Simulation summary

HSE06@PBE gives an ultrathin sheet of zirconium iodide (ZrI$_{2}$) a computed direct band gap of 0.880 eV.

DFT (PBEsol) predicts that HgMg$_{3}$S$_{2}$Se$_{2}$ (space group P3m1) has a computed direct band gap of 1.072 eV.

GW (G₀W₀@PBE) gives SiZrO$_{4}$ (space group I$\bar{4}$m2) (-2.4% (001) biaxial strain) a computed direct band gap of 5.238 eV.

LAK gives strontium zirconium oxide (Sr$_{3}$Zr$_{2}$O$_{7}$) (space group I4/mmm) a computed direct band gap of 4.114 eV.

DFT (PBEsol) gives Li$_{2}$Co$_{3}$SbO$_{8}$ (space group R$\bar{3}$m) a computed direct band gap of 0.676 eV.

HSE06@PBE predicts that Ga6AlN7 (space group C2/m) (-0.5% biaxial strain in the (100) plane) has a computed direct band gap of 2.058 eV.

DFT (PBEsol) gives lead hafnium titanium oxide (Pb$_{2}$HfTiO$_{6}$) (space group Pmm2) (-0.5% (001) biaxial strain) a computed direct band gap of 2.350 eV.

B3LYP gives Ge$_{5}$C$_{3}$ (space group P$\bar{4}$3m) (under uniaxial strain of +1% in the [001] direction) a computed direct band gap of 0.548 eV.

hybrid DFT (HSE06) predicts that 2H-SiGe (under uniaxial strain of -2.25% in the [1$\bar{1}$00] direction) (remark: doubtful: the step to a band edge, which was taken from another method's bands, may not hold here) has a computed direct band gap of 1.132 eV.

PW91 predicts that PbGeSi$_{14}$ (space group P$\bar{4}$m2) (remark: doubtful: the gap is so narrow that the bands may be crossed or inverted) has a computed direct band gap of 0.071 eV.

PBEsol+D3(BJ) predicts that zincblende CdS (space group F$\bar{4}$3m) has a computed direct band gap of 1.024 eV. When it is measured, the band gap is 2.4 eV (sphalerite).

HSE06@PBE gives InPS$_{4}$ (space group I$\bar{4}$) a computed direct band gap of 3.569 eV. As measured, it has a band gap of 3.44 eV.

GW (G₀W₀@PBE) predicts that wurtzite ZnTe (space group P63mc) has a computed direct band gap of 2.285 eV. Experimentally, ZnTe (P63mc) has a band gap of 2.3 eV (nanostructure, micro-photoluminescence of single nanowires at room temperature).

GFN1-xTB (tight binding) predicts that tungsten molybdenum sulfide (WMo$_{2}$S$_{6}$) (space group P3m1) (under uniaxial strain of +1% in the [11$\bar{2}$0] direction) (remark: doubtful: it relaxed to a cell whose proportions differ from the given one's by over 8%) has a computed direct band gap of 1.025 eV.

HSE06@PBE predicts that Al$_{4}$P$_{2}$AsSb (space group Pmm2) (at p = 6 GPa) has a computed direct band gap of 1.198 eV.

HSE06@PBE gives c-Na$_{3}$SbS$_{4}$ (under uniaxial strain of +1% in the [111] direction) a computed direct band gap of 2.979 eV.

HSE06@PBE predicts that GaAlO3 (space group R-3) (-1.5% biaxial strain in the (0001) plane) has a computed direct band gap of 5.833 eV. Experimentally, GaAlO3 (alloy, R-3c) has a band gap of 6.45 eV (film, XPS energy-loss onset).

GLLB-SC predicts that 2H-WSe$_{2}$ has a computed direct band gap of 1.920 eV. In the lab, WSe2 (P63/mmc) shows a smallest direct gap of 1.71 eV (2H, 77 K, A exciton transition energy, exciton binding not added).

GW (G₀W₀@PBE) predicts that 3C-GeC (under uniaxial strain of +3.6% in the [111] direction) has a computed direct band gap of 3.335 eV.

hybrid DFT (HSE06) predicts that silver bismuth oxide (AgBiO$_{2}$) (space group P4mm) has a computed direct band gap of 1.511 eV.

hybrid DFT (HSE06) predicts that Pb2ZrTiO6 (space group Fm-3m) has a computed direct band gap of 3.990 eV.

hybrid DFT (HSE06) gives MoTiSr2BaO8 (space group R3m, no. 160) a computed direct band gap of 4.262 eV.

r²SCANh predicts that cesium copper titanium selenide (Cs$_{2}$Cu$_{2}$TiSe$_{4}$) (space group P4$_{2}$/mcm) (at p = 1.5 GPa) has a computed direct band gap of 2.430 eV.

DFT (PBEsol) predicts that gallium aluminum oxide (GaAl$_{3}$O$_{6}$) (space group Cm) (under uniaxial strain of +0.8% in the [001] direction) has a computed direct band gap of 4.057 eV. As measured, GaAl3O6 (alloy, R-3c) has a band gap of 7.88 eV (film, XPS energy-loss onset).

DFT-LDA gives yttrium niobium oxide (YNbO$_{4}$) (space group Cmmm) a computed direct band gap of 2.336 eV. In the lab, YNbO4 (C2/c) shows a band gap of 4.1 eV.

B3LYP predicts that layered hexagonal AlN (space group P6$_{3}$/mmc) has a computed direct band gap of 5.202 eV. When AlN (F-43m) is measured, the smallest direct gap is 5.93 eV (film, spectroscopic ellipsometry).

GLLB-SC gives HfTi3O8 (space group Cmmm) (+0.75% biaxial strain in the (010) plane) a computed direct band gap of 4.082 eV.

DFT (PBE) gives Zn$_{2}$SnGeO$_{6}$ (space group R3) (under biaxial strain of +3% in the (0001) plane, other dimensions fixed) a computed direct band gap of 0.783 eV.

HSEsol gives calcium fluoride (CaF$_{2}$) (space group Fm$\bar{3}$m) (shear strain of +2.25% between the [001] and [110] directions) a computed direct band gap of 9.634 eV. As measured, unstrained CaF2 (Fm-3m) has a smallest direct gap of 12.1 eV (far-UV reflectance).

HSE03 predicts that ScInSi$_{2}$O$_{7}$ (space group C2) has a computed direct band gap of 4.961 eV.

optB88-vdW predicts that Al$_{2}$SeS (space group R3m) has a computed direct band gap of 2.262 eV.

DFT-LDA predicts that GeS (space group R3m) (+1.5% biaxial strain in the (0001) plane) has a computed direct band gap of 0.207 eV. Measurements on unstrained GeS (Pnma) find a smallest direct gap of 1.6 eV (single crystal, room-temperature absorption).